{"formula": "niobium tantalum vanadium selenide (NbTaV2Se8)", "sg": "P-1, triclinic", "xc": "r2SCAN", "calculated band gap [eV]": 0.00}
{"formula": "AsPNb2O8", "sg": "Pc, monoclinic", "xc": "PBEsol", "calculated band gap [eV]": 2.33}
{"formula": "indium gallium selenide (InGaSe2)", "sg": "R3m, rhombohedral", "case": "two-dimensional structure, 1 layer", "xc": "PBE+D3(BJ)", "calculated band gap [eV]": 1.57}
{"formula": "sodium zinc mercury arsenide (Na2ZnHgAs2)", "sg": "P-4m2, tetragonal", "xc": "PBE", "calculated band gap [eV]": 0.00}
{"formula": "Ga2TeSe", "sg": "P3m1, trigonal", "case": "two-dimensional structure, 4 layers", "xc": "revPBE+D3(BJ)", "calculated band gap [eV]": 0.81, "observed": "GaTe0.5Se0.5 (alloy, monoclinic, C2/m): band gap 1.8 eV (nanostructure, photoluminescence)"}
{"formula": "lead tin selenide (Pb4SnSe5)", "sg": "I4/mmm, tetragonal", "case": "(100)-oriented surface, 6.4 Å film", "xc": "HSE06", "calculated band gap [eV]": 0.00}
{"formula": "WMoTe3S", "case": "sheet", "xc": "LAK", "calculated band gap [eV]": 1.30}
{"formula": "CaCN2", "sg": "R-3m", "case": "(11-20) surface, 5.6 Å film", "xc": "revPBE", "calculated band gap [eV]": 2.49}
{"formula": "MgZnGe2O6", "sg": "R3", "xc": "GW (G₀W₀@PBE)", "calculated band gap [eV]": 4.67}
{"formula": "D1a MoNi4(110) surface", "case": "8.1 Å film", "xc": "PBE", "calculated band gap [eV]": 0.00, "observed": "bulk MoNi4 (I4/m): band gap 0 eV (metallic, no gap)"}
{"formula": "rhombohedral Sb2Se3", "sg": "R-3m", "case": "sheet, 1 layer", "xc": "HSE06", "calculated band gap [eV]": 1.04, "observed": "bulk Sb2Se3 (orthorhombic, Pnma): band gap 1.2 eV (0 K, approximate)"}
{"formula": "sodium lanthanum oxide (NaLaO2)", "sg": "R-3m, rhombohedral", "xc": "PBEsol", "calculated band gap [eV]": 3.93}
{"formula": "InGa5Se3S3", "case": "two-dimensional structure", "xc": "RPBE", "calculated band gap [eV]": 1.77}
{"formula": "Sn2SiGeO8", "sg": "P1, triclinic", "xc": "HSE06", "calculated band gap [eV]": 4.19}
{"formula": "indium gallium arsenide (In2GaAs3)", "sg": "Cc, monoclinic", "case": "(010)-oriented surface, 19.0 Å film", "xc": "PBE", "calculated band gap [eV]": 0.49}
{"formula": "magnesium cadmium iodide (MgCdI4)", "case": "two-dimensional structure", "xc": "HSE06", "calculated band gap [eV]": 3.30}
{"formula": "monoclinic ZrO2(010) surface", "sg": "P21/c, monoclinic", "case": "10.4 Å film", "xc": "LDA", "calculated band gap [eV]": 2.05, "observed": "bulk ZrO2 (P21/c): band gap 5.5 eV"}
{"formula": "TaMnGe4", "sg": "C2/m", "case": "(100) surface, 16.3 Å film", "xc": "PBE", "calculated band gap [eV]": 0.00}
{"formula": "tantalum niobium nitride (TaNbN2)", "sg": "Pmm2, orthorhombic", "case": "(010)-oriented surface, 10.3 Å film", "xc": "r2SCAN", "calculated band gap [eV]": 0.00}
{"formula": "Ta2NbSi6", "sg": "C222", "xc": "vdW-DF-C09", "calculated band gap [eV]": 0.00}
{"formula": "tetragonal AgGaS2(110) surface", "case": "6.0 Å film", "xc": "LDA", "calculated band gap [eV]": 1.69, "observed": "bulk AgGaS2 (chalcopyrite, I-42d): band gap 2.7 eV (298 K)"}
{"formula": "tantalum niobium carbide (TaNb2C3)", "sg": "I4/mmm, tetragonal", "case": "(001)-oriented surface, 6.7 Å film", "xc": "PBEsol+SOC", "calculated band gap [eV]": 0.00}
{"formula": "MgHg2 intermetallic", "case": "(001)-oriented film, about 14 Å thick (on the ordered crystal's own axes), with Cd for the outermost Hg", "xc": "r2SCAN", "calculated band gap [eV]": 0.00}
{"formula": "hafnium titanium nitride (HfTiN2)", "sg": "Pmmn, orthorhombic", "case": "(001)-oriented surface, 12.5 Å film", "xc": "PBE", "calculated band gap [eV]": 0.00}
{"formula": "PbSi9", "sg": "R3m", "xc": "r2SCAN", "calculated band gap [eV]": 0.00}
{"formula": "BeZn2S3", "sg": "P3m1", "case": "(11-20) surface, 5.5 Å film", "xc": "HSE06@PBE", "calculated band gap [eV]": 3.56}
{"formula": "BaNCSCl(010) surface", "sg": "P21/m, monoclinic", "case": "6.9 Å film", "xc": "HSE06@PBE", "calculated band gap [eV]": 4.97}
{"formula": "Mg2SeS", "sg": "P4/mmm", "xc": "LDA", "calculated band gap [eV]": 1.87}
{"formula": "Ge2N2O(010) surface", "sg": "Cmc21, orthorhombic", "case": "11.7 Å film", "xc": "HSE06@PBE", "calculated band gap [eV]": 3.01}
{"formula": "indium gallium phosphide (In3GaP4)", "sg": "Cm, monoclinic", "xc": "PBE+D4", "calculated band gap [eV]": 0.54, "observed": "In0.75Ga0.25P (P63mc): band gap 1.6 eV (nanostructure, 10 K, photoluminescence assigned to band-to-band emission)"}
{"formula": "indium gallium aluminum antimonide (In2GaAlSb4)", "sg": "I-42m, tetragonal", "xc": "PBEsol", "remark": "doubtful: the gap is so narrow that the bands may be crossed or inverted", "calculated band gap [eV]": 0.07}
{"formula": "SrCaHf2O6", "sg": "I-42m", "xc": "LDA", "calculated band gap [eV]": 4.05}